Calculated properties

At the DFT (LDA) level, In3GaAs4 [P-4m2] (on the lattice of In3GaSb4) (remark: without LO-TO splitting) shows a highest optical phonon frequency at Γ of 194 cm^-1. According to HSE06+D3(BJ), NbTe2 (niobium ditelluride) [P63/mmc] (remark: without LO-TO splitting) has a highest optical phonon frequency at Γ of 292 cm^-1. In experiments on NbTe2 (monoclinic distorted 1T, C2/m), the highest zone-centre phonon is 254.1 cm⁻¹ (Raman spectroscopy). According to DFT-r2SCAN, sodium lithium zirconium fluoride (NaLiZrF6) [P312] (remark: without LO-TO splitting) has a highest optical phonon frequency at Γ of 577 cm^-1. According to DFT (LDA), CsSrH2F [P4/mmm] (under 0.5 GPa pressure) (remark: without LO-TO splitting) has a highest optical phonon frequency at Γ of 1177 cm^-1. At the DFT-HSE06 level, strontium niobium oxide (Sr2NbO4) [I4/mmm] (remark: without LO-TO splitting) shows a highest optical phonon frequency at Γ of 611 cm^-1. At the DFT-HSE06 level, gamma-SrRh2As2 (+3.6% [001] uniaxial strain) (remark: without LO-TO splitting) shows a highest optical phonon frequency at Γ of 262 cm^-1. According to SOGGA, ZrPd [Cmcm] (remark: without LO-TO splitting) has a highest optical phonon frequency at Γ of 181 cm^-1. At the PET-OMat-S (machine-learned potential) level, intermetallic Nb3W2Al [P4/mmm] (remark: without LO-TO splitting) shows a highest optical phonon frequency at Γ of 301 cm^-1.